Calculated properties

Q: What does B1WC give for IrSiSe (space group P21/c)?
A: The computed band gap is 1.8 eV.

Task: estimate the MACE-MPA-0+D3(BJ) (machine-learned potential) result for MgSc2Se4 (space group I-42m) (remark: without LO-TO splitting).
Answer: highest zone-center phonon frequency 271 cm-1

Task: estimate the DD-RSH-CAM result for KTaO3 (space group R-3).
Answer: computed smallest direct gap 8.373 eV
Measurements on KTaO3 (Pm-3m) find a smallest direct gap of 4.35 eV (single crystal, spectroscopic ellipsometry).

Q: What does LDA+SOC give for CaLa2SnN (space group P4/mmm)?
A: The computed band gap is 0.0 eV.

Task: estimate the r2SCAN result for BeZn3SeTe3 (space group Amm2).
Answer: formation energy -0.6 eV/atom

Task: estimate the HSE06 result for Al5BN6 (space group P31m) (+1% uniaxial strain along [0001]).
Answer: computed band gap 6.0 eV

Q: What does PET-MAD-S 1.6 (machine-learned potential) give for La3YTe4F4 (space group P2/m)?
A: The formation energy is -2.9 eV/atom.

Task: estimate the r2SCAN result for IrSbSe (space group Pmn21).
Answer: density 10.39 g/cm³, mean distance to the nearest neighbour 2.551 Å, lattice constant a 3.942 Å, lattice constant b 5.120 Å, lattice constant c 6.221 Å and mean distance from the Ir site to its 6 nearest neighbours 2.578 Å
In experiments on IrSbSe (pyrite type, P213), the density is 11.04 g/cm³ (298 K, ordered, X-ray density).

Q: What does PBEsol give for MgZn2Se3 (space group P3m1)?
A: The lowest optical phonon at the zone centre (negative if imaginary) is 44.00 cm⁻¹, the mean electronic relative permittivity is 6.501 and the long-wavelength refractive index (mean over directions) is 2.550.

Q: What does SCAN give for SrMg2As2 (space group I4/mmm)?
A: The volume is 24 Å³/atom.

Task: estimate the PBEsol result for WMnAl (space group I4mm).
Answer: density of states within about 0.2 eV of the Fermi level 0.422 states/eV per atom, mean Fermi velocity 3.384 10⁵ m/s, shear modulus (Hill average) 122.9 GPa, Young's modulus (Hill average) 311.1 GPa, elastic constant C11 395.8 GPa and elastic constant C12 123.2 GPa

Q: What does r2SCAN give for HfRu2B2 (space group I4/mmm)?
A: The formation energy is -0.5 eV/atom.

Q: What does PET-OMat-S (machine-learned potential) give for A15 V3Pb?
A: The formation energy is 0.2 eV/atom.

Q: What does PBEsol+DMFT give for Mn3CuN (space group P-4m2)?
A: The computed band gap is 0.0 eV.

Task: estimate the r2SCAN result for CaFe2Si2 (space group I4/mmm) (+2% uniaxial strain along [100]).
Answer: volume 16 Å³/atom

Task: estimate the PBEsol+DMFT result for AgNiSb2 (space group P-3m1).
Answer: largest lasting moment of a d shell in the paramagnet 0.030 μB, largest instantaneous moment of a d shell 0.957 μB and mass enhancement of the quasiparticles 1.093